Calculated properties

compound	space group	system	functional	V/N [Å³ per atom]	measured
HfAu2	I4/mmm	-	r2SCAN	18.3	-
Fe2BiSbO8	Immm	+1.6% uniaxial strain along [100]	PBEsol	11.2	-
spinel Mg2GeO4	-	(001) biaxial strain, ε = +2%	LDA	10.0	unstrained Mg2GeO4 (Fd-3m): volume 10.01 Å³/atom (diffraction)
Cu2Al2STe3	C2	-	PET-MAD-S 1.6 (machine-learned potential)	24.8	-
CaLaPd2As2	P-3m1	uniaxial [11-20] strain of +3.6%	PBEsol	21.4	-
SrIrAs	P6_3/mmc	-	LDA	22.1	-
Mg2Sn2GeO8	C2	-	r2SCAN	11.7	-
YTaAs	I4/mmm	-	r²SCAN+SOC	20.4	-